Calculated properties

BaGa2SiN4 (I-42m) by HSE06 => calculated band gap E_g 1.41 eV
Sn2CuNi3 (P6/mmm, #191) by PBEsol+DMFT => calculated band gap E_g 0.00 eV
BiLiNa2 (P63/mmc, #194), on the lattice of Na2LiSb by HSEsol => calculated band gap E_g 0.60 eV
tribarium silicate (Ba3SiO5) (P-43m, #215) by GW (G0W0 from HSE06) => calculated band gap E_g 4.91 eV
Mg4IrAuSn2 (P-6m2) by MS-PBEl => calculated band gap E_g 0.00 eV
La3SnN (Pm-3m) by PBEsol => calculated band gap E_g 0.00 eV
cesium arsenide (Cs3As) (Fm-3m, #225) by PBEsol0 => calculated band gap E_g 2.08 eV
strontium hexafluorotitanate (SrTiF6) (Fm-3m, #225), on the lattice of SrGeF6 by M08-HX => calculated band gap E_g 11.38 eV
SnZrO4 (I-4m2, #119), +0.8% biaxial strain in the (001) plane by HSE06 => calculated band gap E_g 4.85 eV
GaAcF6 (R-3m, #166) by r2SCAN50 => calculated band gap E_g 12.75 eV
In3Ga2P2Sb3 (C2) by B1WC => calculated band gap E_g 0.81 eV
InSrK2 (P4/mmm, #123) by PBEsol => calculated band gap E_g 0.00 eV
PdSrO3 (C2/m, #12), on the lattice of BaPdO3 by PBEsol0 => calculated band gap E_g 3.75 eV
Cd4ZnSeTe4 (I-4m2) by r2SCAN => calculated band gap E_g 1.10 eV
CuAuLi2Te2 (P-6m2, #187) by mTASK => calculated band gap E_g 0.00 eV
Ga3P2Bi (P3m1, #156) by MVS => calculated band gap E_g 0.00 eV
ordered Hf0.75Zr0.25N (Pmm2, #25), on the lattice of Hf3TiN4 by HSE03+SOC => calculated band gap E_g 0.00 eV
half-Heusler IrTiSb, -2.4% uniaxial strain along [110] by HSE06 => calculated band gap E_g 1.58 eV; vs measured: unstrained IrTiSb (F-43m): optical gap 2.4 eV (diffuse reflectance)
KCsSeF6 (P312, #149) by r2SCAN0 => calculated band gap E_g 6.84 eV
La2Cs2SSe3 (P3m1, #156), +0.75% biaxial strain in the (0001) plane by r2SCAN => calculated band gap E_g 2.64 eV
titanium dichloride (TiCl2) (R3m, #160) by HLE17 => calculated band gap E_g 0.76 eV
NiV5 (P2/m, #10), +1% biaxial strain in the (001) plane by HISS => calculated band gap E_g 0.00 eV
Cd3SeTe2 (P63mc, #186) by HSE06 => calculated band gap E_g 1.14 eV
TiNbCN (P-6m2, #187), on the lattice of NbMoCN by WC => calculated band gap E_g 0.00 eV
VSi5C6 (P3m1, #156) by HSE03 => calculated band gap E_g 0.00 eV
AuSb (P63/mmc, #194) by HSE06 => calculated band gap E_g 0.00 eV
AgGaGeSe4 (I-4) by PBEsol0 => calculated band gap E_g 2.77 eV; vs measured: Ag0.5Ga0.5Ge0.5Se2 (alloy, I-42d): band gap 1.86 eV
h-MgO (P63/mmc), -1.5% biaxial strain in the (11-20) plane by PBEsol => calculated band gap E_g 3.37 eV; vs measured: unstrained MgO (rock-salt, Fm-3m): band gap 8.0 eV (approximate value)
HfPt3B (Pm-3m) by HSE06 => calculated band gap E_g 0.00 eV
RuHfC (P-62m, #189) by PBEsol+DMFT => calculated band gap E_g 0.00 eV
RuNa2I6 (R-3, #148) by HSE06 => calculated band gap E_g 0.82 eV
Ag2InGa (P4/mmm) by r2SCAN => calculated band gap E_g 0.00 eV